{"formula": "AlAsSSe₃", "sg": "P1", "case": "+0.8% uniaxial strain along [010]", "xc": "OFR2", "cell volume per atom [Å³/atom]": 25.9}
{"formula": "Hf6Zn4InPb", "sg": "I4/mmm", "xc": "DFT (PBEsol)", "cell volume per atom [Å³/atom]": 18.8}
{"formula": "HfZr₂S₃Te₃", "sg": "Cm", "case": "+2.4% biaxial strain in the (001) plane, other dimensions held", "xc": "DFT-LDA", "electronic DOS in a window of about ±0.2 eV centered on the Fermi energy [states/eV per atom]": 0.173}
{"formula": "C₄H₈N₂O₂Se", "sg": "P1̄", "case": "+1% biaxial strain in the (010) plane", "xc": "rVV10", "remark": "doubtful", "hole effective mass mh* harmonically averaged over directions [mₑ]": 3.798}
{"formula": "Hf₄MoGe₃", "sg": "I4/mcm", "xc": "DFT (PBEsol)", "cell volume per atom [Å³/atom]": 17.5}
{"formula": "K₃Rb₃H₄Br₂", "sg": "C2", "xc": "PET-MAD-S 1.6 (machine-learned potential)", "cell volume per atom [Å³/atom]": 30.2}
{"formula": "Li2SrNb2O7", "sg": "I4/mmm", "case": "-0.5% biaxial strain in the (001) plane", "xc": "DFT (r2SCAN)", "strain energy [meV atom⁻¹]": 0.674, "⟨σ∥⟩ (tension positive) [GPa]": -1.712}
{"formula": "Ag3PS4", "sg": "P-43m", "lab value": "Ag3PS4 (Pmn21): band gap = 2.43 eV (powder, diffuse reflectance)", "xc": "hybrid DFT (HSE06)", "calculated smallest valence-to-conduction band gap at the same k-point [eV]": 1.756}
{"formula": "Fe₆TeSSe", "sg": "Cm", "xc": "DFT (PBEsol)", "density ρ [g/cm^3]": 7.314, "average nearest-neighbor distance [Å]": 2.294, "a-axis lattice constant [Å]": 7.814, "b [Å]": 3.524, "lattice parameter c [Å]": 9.462, "∠(a, c) of the conventional cell [deg]": 91.37}
{"formula": "MnTe", "sg": "P4/nmm", "lab value": "MnTe (hexagonal, P63/mmc): density = 6 g/cm³ (298 K)", "xc": "rVV10", "remark": "not the ground state", "density ρ [g/cm^3]": 6.650, "average nearest-neighbor distance [Å]": 2.588, "a-axis lattice constant [Å]": 3.740, "lattice parameter c [Å]": 6.518, "⟨d⟩ from the Mn site to its 8 NNs [Å]": 2.616}
{"formula": "In₃Cu₂Co₂Sb₃", "sg": "P3m1", "xc": "DFT-LDA", "remark": "doubtful: it includes the strain energy of another functional's geometry", "ΔEf [eV per atom]": -0.01}
{"formula": "In2Al4As5Sb", "sg": "P3m1", "xc": "MACE-MPA-0+D3(BJ) (machine-learned potential)", "K0 [GPa]": 68}